Calculated properties

AlMg4 in I4/m by DFT-PBEsol -> density 1.957 g/cm³, mean distance to the nearest neighbour 3.067 Å, lattice constant a 6.930 Å, lattice constant c 4.388 Å, mean distance from the Mg site to its 12 nearest neighbours 3.103 Å
Ti2BC in Amm2 by rev-vdW-DF2 -> formation energy -0.78 eV/atom
In2MgCa in Fm-3m by SevenNet-0 (machine-learned potential) -> bulk modulus 35 GPa
Mg2ZnS3 in Cc, on the lattice of Mg2ZnSe3 by r2SCAN+D3(BJ) -> computed band gap 2.85 eV
NiTaSi4 in R-3m by DFT-PBEsol -> density of states within about 0.2 eV of the Fermi level 0.443 states/eV per atom, shear modulus (Hill average) 73.32 GPa, Young's modulus (Hill average) 191.2 GPa, elastic constant C11 227.5 GPa, elastic constant C12 128.4 GPa, elastic constant C13 105.8 GPa
Sc3RuGaAl2Ge2 in Amm2 by DFT-PBEsol (remark: without LO-TO splitting) -> highest zone-center phonon 375 cm-1
Zn4CdS4Te in R3m by DFT-PBEsol (remark: doubtful: the gap is so narrow that the bands may be crossed or inverted) -> computed smallest direct gap 0.045 eV
Hf3S4Te2 in P-3m1 by rVV10 -> volume 25.5 Å³/atom
BaRuAs2 in R-3m by DFT (r2SCAN) -> volume 22.7 Å³/atom
Ga6Sr4O12Te in I-43m by LC-ωPBE -> computed smallest direct gap 8.233 eV, shear modulus (Hill average) 24.66 GPa, Young's modulus (Hill average) 67.40 GPa, elastic constant C11 106.4 GPa, elastic constant C12 73.33 GPa, elastic constant C44 32.25 GPa
VSc3O4Br4 in Fmm2, 6 GPa by LDA (VWN) (remark: doubtful: the gap is so narrow that the bands may be crossed or inverted) -> computed band gap 0.04 eV
Zn3Se2Te in Pmm2 by DFT-PBEsol (remark: doubtful) -> mean electronic relative permittivity 8.130, mean lattice thermal conductivity at 300 K 10.86 W/(m K), mean lattice thermal conductivity at 300 K with a single isotope of each element 11.22 W/(m K), long-wavelength refractive index (mean over directions) 2.851
SnSi2Ge in Cm by DFT (LDA) -> formation energy 0.09 eV/atom
HgCd3Te4 in R3m, +2.25% [1-100] uniaxial strain by Stillinger-Weber (force field) -> energy relative to the unstrained cell 2.670 meV/atom, uniaxial stress, positive in tension 1.132 GPa
monocalcium aluminate in P21/m by DFT (r2SCAN) -> lattice constant a 5.560 Å, lattice constant b 3.762 Å, lattice constant c 7.052 Å, density 3.631 g/cm³, mean distance to the nearest neighbour 1.945 Å, β of the conventional cell 101.4 ° [experiment: a = 5.556, b = 3.763, c = 7.056 Å (on the paper's own axes); CaAl2O4 (orthorhombic): density = 2.98 g/cm³ (single crystal)]
spinel nickel germanate, (001)-plane biaxial strain: -1% by hybrid DFT (HSE06) (remark: without LO-TO splitting) -> highest zone-center phonon 782 cm-1
NiHf in P4/nmm by DFT (r2SCAN) -> density 12.27 g/cm³, mean distance to the nearest neighbour 2.624 Å, lattice constant a 3.280 Å, lattice constant c 5.965 Å, mean distance from the Ni site to its 14 nearest neighbours 2.891 Å
HfMgSb in P4/nmm by DFT (r2SCAN) -> resistivity times mean free path, ρλ (along c) 272.5 10⁻¹⁶ Ω m²
AgBr3 in R-3m by PET-MAD-S 1.6 (machine-learned potential) -> formation energy -0.35 eV/atom
TaLiNaCsS4 in I-4, 2 GPa by DFT-PBEsol (remark: without LO-TO splitting) -> highest zone-center phonon 437 cm-1
ε-Ag3Sn in Pmmn by PET-MAD-S 1.6 (machine-learned potential) (remark: without LO-TO splitting) -> highest zone-center phonon 151 cm-1
VNbB2 in Pmc21 by DFT-PBEsol -> lowest optical phonon at the zone centre (negative if imaginary) 218.2 cm⁻¹, electron-phonon coupling constant λ 0.177, electrons' mean free path at 300 K 14.15 nm
cadmium tetraphosphide in P21/c by DFT-PBEsol (remark: without LO-TO splitting) -> highest zone-center phonon 469 cm-1
VCo2Zn in P4/mmm by DFT-PBEsol (remark: without LO-TO splitting) -> highest zone-center phonon 293 cm-1